## KF [Fm-3m]
vdW-DF2 results
formation enthalpy: -3.0 eV atom⁻¹
experimental value: formation enthalpy -134.46 kcal/mol (rock-salt)

## permingeatite (Cu3SbSe4)
r²SCANh results
G_iso: 27.0 GPa
effective isotropic Young modulus Y: 71.3 GPa
isotropic Poisson ratio ν: 0.319
stiffness matrix element C11: 87.2 GPa
stiffness matrix element C12: 55.2 GPa
stiffness matrix element C13: 54.7 GPa
experimental value: shear modulus 19 GPa (298 K), Young's modulus 53 GPa (298 K), Poisson's ratio 0.3 (polycrystal, 96.6% dense, 295 K, from measured sound velocities)